First-principles data

| Compound | Symmetry | System | Functional | Remark | Cell volume per atom [Å³/atom] | measured |
|---|---|---|---|---|---|---|
| B4P2AsSb | Pmm2 | at 15 GPa | r2SCAN meta-GGA | - | 12.5 | - |
| tetragonal BaAl2Zn2 | I4/mmm | - | rev-vdW-DF2 | - | 22.7 | - |
| cubic NiAlGe | F-43m | - | optPBE-vdW | - | 15.2 | - |
| trigonal AsTe2 | P-3m1 | - | DFT-LDA | - | 26.7 | - |
| trigonal CdGa2SnO6 | P-3m1 | - | SevenNet-l3i5+D3(BJ) (machine-learned potential) | - | 12.4 | - |
| monoclinic Cu3AlGa2S6 | C2/m | - | LDA+U | - | 18.2 | - |
| rhombohedral ordered InSe0.75S0.25 | R3m | -1% uniaxial strain along [11-20] | rVV10 | - | 29.6 | - |
| delafossite AgGaO2 | R-3m | +1% uniaxial strain along [11-20] | HSE06 hybrid DFT | - | 12.1 | unstrained AgGaO2 (Pna21): volume 13.59 Å³/atom (293 K, diffraction) |
| monoclinic Sn2HfGeN4 | Cm | +2% uniaxial strain along [010] | DFT (PBEsol) | - | 15.4 | - |
| orthorhombic Cu2CdSiS4 | Pmn21 | - | SevenNet-0 (machine-learned potential) | - | 19.6 | volume 19.24 Å³/atom (diffraction) |
| InGa4P3As2 | R3m | +1% uniaxial strain along [11-20] | r2SCAN meta-GGA | - | 22.4 | - |
| hexagonal Mn3N | P6322 | - | DFT (PBEsol) | not the ground state | 9.4 | - |
| cubic Rb2LiMoF6 | Fm-3m | - | MS0 | - | 14.6 | - |
| rhombohedral Bi2Te3 | - | - | HSE06+D3(BJ) | - | 32.4 | volume 33.87 Å³/atom (diffraction) |
| hexagonal ScRh3 | P63/mmc | - | DFT (PBEsol) | - | 14.6 | ScRh3 (Pm-3m): volume 14.83 Å³/atom (diffraction) |
| Ti | P6/mmm | - | MS2 | - | 17.0 | Ti (P63/mmc): volume 17.64 Å³/atom (diffraction) |
| triclinic Hg3GeS4 | P1 | - | rVV10 | - | 24.8 | - |
| trigonal ordered Ga0.5Al0.5P | P3m1 | - | DFT-LDA | - | 19.8 | - |
| tetragonal Nb2MoZn | P4/mmm | -1.5% uniaxial strain along [110] | PET-OMat-S (machine-learned potential) | - | 16.6 | - |
| δ-AuSn | P63/mmc | +0.5% uniaxial strain along [0001] | MS2 | - | 22.4 | unstrained AuSn (P63/mmc): volume 22.35 Å³/atom (diffraction) |
| MnTe | Cmc21 | - | r2SCAN meta-GGA | - | 31.5 | MnTe (P63/mmc): volume 25.08 Å³/atom (diffraction) |
| tetragonal ZnTl2SnAs4 | I-42m | - | vdW-DF3-opt1 | - | 27.5 | - |
| BaCd3Sn2O8 | Pm | - | DFT (PBEsol) | - | 13.6 | - |
| tetragonal Mn2Sn | I4/mmm | - | r2SCAN meta-GGA | doubtful | 17.1 | Mn2Sn (P63/mmc): volume 15.23 Å³/atom (diffraction) |